First-principles data

According to LDA, a 2D sheet of SnSTe in P3m1 (2-layer) has a density of electronic states g(E) within roughly 0.2 eV on either side of the Fermi level of 0.365 states/eV per atom.
According to PBE, a (110)-oriented TiNb2CN2 surface in I4mm (4.4 Å thick film) has a mean nearest-neighbour distance of 2.094 Å, a vertical distance between the film's topmost and bottommost nuclei of 2.530 Å and a shortest nearest-neighbor distance of 2.008 Å.
At the rVV10 level, a neutral vacant tellurium site (Va_Te) (site 4 of 4) in WMo3Te8 in Imm2 (periodic cell with 24 atoms) shows an average outward breathing displacement of the defect's nearest neighbours of -0.121 Å and a maximum host-atom displacement Δr_max of 0.150 Å.
According to PBEsol, a substitutional magnesium impurity at the aluminum site (Mg_Al) in cubic aluminum nitride in F-43m (1-in-16 replacement) has a unit-cell edge length a of 4.399 Å, a mean distance between the dopant and its 4 nearest neighbours of 2.039 Å and a per-atom volume change ΔV/V0 of 1.478 %.
At the MACE-MPA-0+D3(BJ) (machine-learned potential) level, a 2D sheet of Re3S4Cl in P-1 (2-layer) shows an energy of cleavage of 0.55 J m-2.
According to HSE06, a (11-20)-oriented Pb3S2Se surface in P-3m1 (4.2 Å thick film) has a theoretical VBM–CBM gap of 2.35 eV.
At the HSE06@PBE level, 3R-indium monoselenide shows a theoretical VBM–CBM gap of 0.85 eV. In the lab, it shows a band gap of 1.32 eV (rhombohedral, indirect).
At the MACE-MPA-0+D3(BJ) (machine-learned potential) level, neutral interstitial lithium (Li_i) in lithium hydrosulfide in Ama2 (relative to the pure elements, supercell of 48 atoms) (remark: doubtful: it relaxed to a cell whose proportions differ from the given one's by over 8%) shows a defect formation energy of -1.25 eV.
At the PBE level, the (110) surface of rock-salt BaS in Fm-3m (15.7 Å film) shows an electron affinity (EA) of 1.78 eV. In experiments on BaS (cubic, Fm-3m), the electron affinity is 0.84 eV (800 K).
At the PBEsol level, Ga substituting for In (site 2 of 5) in In5PAs4 in Cm (1 in 15) (remark: doubtful) shows a substitutional energy of -0.17 eV.
At the PET-MAD-S 1.6 (machine-learned potential) level, the (010) facet of mohite (dicopper tin trisulfide) (11.4 Å thick film) shows a surface energy γ of 0.51 J m-2.
At the rev-vdW-DF2 level, a 2D sheet of ReSSe in P-1 (2-layer) shows a theoretical lowest direct band-gap energy E_dir of 1.310 eV. As measured, bulk ReSSe (alloy, P-1) has an optical gap of 1.39 eV (exciton peak in optical absorption).
At the PBEsol+D3(BJ) level, neutral interstitial oxygen (O_i) in aluminum chloride in C2/m ((001)-oriented, in-plane biaxial strain of -1.5%, supercell size 32 atoms) shows a theoretical widest gap in the density of states around EF of 3.158 eV and a theoretical electronic gap between occupied and empty levels of 3.158 eV.
According to r²SCAN, a (010)-oriented SrTaNO2 surface in Pmc2_1 (17.2 Å thick film) has a theoretical lowest direct band-gap energy E_dir of 1.974 eV. As measured, bulk SrTaNO2 (perovskite, I4/mcm) has an optical gap of 2.1 eV (powder, 298 K, diffuse reflectance onset).
At the LDA level, a substitutional cobalt impurity at the nickel site (Co_Ni) in fluorite-type nickel disilicide (1-in-8 replacement) shows a unit-cell edge length a of 5.338 Å, a mean distance between the dopant and its 8 nearest neighbours of 2.286 Å and a per-atom volume change ΔV/V0 of -1.124 %.
According to PW91, a (001)-oriented epsilon-FeSi-type nickel monosilicide surface (4.5 Å thick film) (remark: doubtful: the average over energy may be far from the value at the Fermi level itself, and can even change the other way) has a density of electronic states g(E) within roughly 0.2 eV on either side of the Fermi level of 0.351 states/eV per atom.
At the r²SCAN level, a (001)-oriented tin disulfide surface in Fd-3m (10.4 Å thick film) shows an electron affinity (EA) of 4.98 eV. Experiment gives SnS2 (2H polytype, hexagonal layered, P-3m1) an electron affinity of 4.16 eV (single crystal, (001) face, 300 K, IPES and XPS secondary electron cut-off).
At the PBEsol level, Hg5STe4 in Imm2 shows a wavenumber of the lowest-lying optical phonon at the Brillouin zone centre (negative if imaginary) of 17.86 cm^-1.
At the PBEsol level, a (100)-oriented Zn2SeTe surface in Pmn2_1 (6.2 Å thick film) shows a mean nearest-neighbour distance of 2.444 Å, a vertical distance between the film's topmost and bottommost nuclei of 4.629 Å and a shortest nearest-neighbor distance of 2.366 Å.
According to r²SCAN+D3(BJ), a 2D sheet of Bi3SbTe6 in Cm (3-layer) has an average electron effective mass of 0.11 mₑ.
According to BLYP, CaSrZr2O6 in Amm2 has an average electron effective mass of 0.88 mₑ.
At the PBE level, the (110) facet of orthorhombic tridymite (silica) in C222_1 (4.4 Å thick film) shows an ionization potential of 8.09 eV. Experimentally, SiO2 (amorphous) has an ionisation energy of 9.4 eV.
According to PBEsol, the (001) surface of PdNiSi2 in P21 (9.3 Å film) has a surface energy γ of 0.85 J m-2.
According to PBE, neutral interstitial oxygen (O_i) in cubic strontium hafnate in Pm-3m (periodic cell with 40 atoms) has a maximum host-atom displacement Δr_max of 0.388 Å.
At the PBE level, Ag substituting for In in PdIn in Pm-3m (1 in 16) (remark: doubtful: it includes the strain energy of another functional's geometry) shows a substitutional energy of 0.23 eV.
According to PBEsol, a thin (110)-oriented layer of indium antimonide (~9 Å thick) has an electron affinity (EA) of 3.86 eV.
According to Stillinger-Weber (force field), CdHgZnS3 in Cm has a B0 of 68 GPa.
At the WC level, a (100)-oriented ZrCuSiP surface in P4/nmm (7.1 Å thick film) shows a density of electronic states g(E) within roughly 0.2 eV on either side of the Fermi level of 0.478 states/eV per atom.
According to PBEsol, a thin (10-10)-oriented layer of zirconium nitride (roughly 8 Å in thickness, outermost Zr sites occupied by Hf) has a vacuum work function of 3.72 eV.
According to PBE, SiGe in P-6m2 (remark: doubtful: it includes the strain energy of another functional's geometry) has a ΔHf of 0.04 eV atom⁻¹.
According to PBEsol, a 2D sheet of In3Se2S has an electron affinity (EA) of 4.36 eV.
According to rev-vdW-DF2, Se substituting for Te in WZrS2Te2 in P-6m2 (1 in 8) (remark: doubtful: it includes the strain energy of another functional's geometry) has a substitutional energy of -0.75 eV.